Computed values

Compound & Space group & Case & Theory & Remark & Result & lab value \\
\hline
ScSi2TaO8 & I-4m2 & +1.5% biaxial strain parallel to (110) & DFT-PBEsol & - & total (electronic + ionic) dielectric constant 14 & - \\
Ta3Al3N8 & R-3m & - & optB88-vdW & - & calculated VBM–CBM gap 1.3 eV & - \\
Ga2NI & P3m1 & - & rVV10 & - & ΔE_f -0.1 eV atom⁻¹ & - \\
hexagonal cadmium telluride & - & - & DFT-PBE & - & calculated direct gap E_g,dir 0.611 eV & CdTe (wurtzite, P63mc): band gap = 1.53 eV (nanostructure, micro-photoluminescence) \\
Hg2Pt & P4/mmm & under uniaxial strain of +3% in the [110] direction & DFT (r2SCAN) & - & lowest Γ-point phonon frequency excluding acoustic modes (imaginary reported as negative) 49.34 cm-1 & - \\
Al3AsSb2 & Imm2 & - & PET-MAD-S 1.6+D3(BJ) (machine-learned potential) & - & ΔE_f -0.3 eV atom⁻¹ & - \\
cubic perovskite MoBaO3 & Pm-3m & at 20 GPa & PW91+U & - & volume per atom 12 Å³ per atom & - \\
CoCu3 & P63/mmc & - & SCAN & - & density of states N(E) averaged over approximately E_F ± 0.2 eV 0.973 states/eV per atom; spin polarization P close to the Fermi level -68.24 %; maximum local spin moment 1.808 Bohr magnetons & - \\
Sn2CdMgO6 & R3 & [11-20]–[0001] shear strain: +3.6% & HSE06@PBE & - & calculated direct gap E_g,dir 3.188 eV & - \\
GeSi3C3Sn & Pmm2 & under uniaxial strain of -1.5% in the [100] direction & GFN1-xTB (tight binding) & - & volume per atom 14 Å³ per atom & - \\
Ga4ScYN6 & Cm & +0.8% biaxial strain parallel to (100) & DFT-PBEsol & - & average electron effective mass 0.44 mₑ & - \\
Sn6PbSi3 & Cm & on the lattice of Sn6GeSi3 & revPBE & - & density of states N(E) averaged over approximately E_F ± 0.2 eV 0.020 states/eV per atom & - \\
GaMn3 & Pm-3n & - & PET-OMat-S (machine-learned potential) & - & bulk elastic modulus 177 GPa & - \\
barium iron niobate (Ba2FeNbO6) & P4/mmm & - & r2SCAN+rVV10 & not the ground state & density of states N(E) averaged over approximately E_F ± 0.2 eV 0.145 states/eV per atom; spin polarization P close to the Fermi level -52.90 %; maximum local spin moment 4.001 Bohr magnetons & - \\
ScLuO3 & P3m1 & +1.6% biaxial strain in the (0001) plane & DFT-PBEsol & - & unit cell dimension a 3.508 Å; unit-cell parameter c 5.488 Å; theoretical density 7.606 g/cm^3; mean nearest-neighbour distance 2.149 Å; min. O–1NN distance 2.071 Å; maximum first-shell O–neighbour separation r_max 2.819 Å & - \\
tin dioxide (SnO2) & P3221 & - & DFT (LDA) & - & volume per atom 14 Å³ per atom & SnO2 (P42/mnm): volume = 11.92 Å³/atom (diffraction) \\
Nb2TiN3 & C2/m & chemically ordered, Immm & DFT (r2SCAN) & - & density of states N(E) averaged over approximately E_F ± 0.4 eV 0.416 states/eV per atom; energy relative to the ordered C2/m structure 5.980 meV atom⁻¹ & - \\
InAlGaScO6 & R3 & under uniaxial strain of -0.75% in the [0001] direction & DFT (LDA) & - & average lateral strain 0.195 % & - \\
vanadium monoxide (VO) & R-3m & under uniaxial strain of +1% in the [0001] direction & PBE+U & - & maximum local spin moment 2.516 Bohr magnetons; strain energy per atom 0.395 meV atom⁻¹; stress along the uniaxial loading direction (positive for tension) 1.576 GPa & - \\
NbLi2PO6 & R3 & - & DFT-PBEsol & - & volume per atom 9 Å³ per atom & - \\
δ-tungsten mononitride & P-6m2 & [11-20]–[0001] shear strain: +3.6% & DFT-PBE & - & calculated VBM–CBM gap 0.0 eV & - \\
ZrSi2N4 & I-42d & - & HSE06@PBE & - & calculated VBM–CBM gap 4.2 eV & - \\
Hf2S2SeTe & Pm & under uniaxial strain of -0.5% in the [010] direction & PBE+D3(BJ) & - & strain energy per atom 0.206 meV atom⁻¹; stress along the uniaxial loading direction (positive for tension) -0.490 GPa & - \\
Sr2NiMoO6 & Fm-3m & +3% shear strain between [001] and [110] & DFT-PBEsol & doubtful & maximum local spin moment 1.553 Bohr magnetons; strain energy per atom 2.621 meV atom⁻¹ & unstrained Sr2NiMoO6 (I4/m): ordered moment = 1.88 μB (for Ni, 20 K, neutron powder diffraction) \\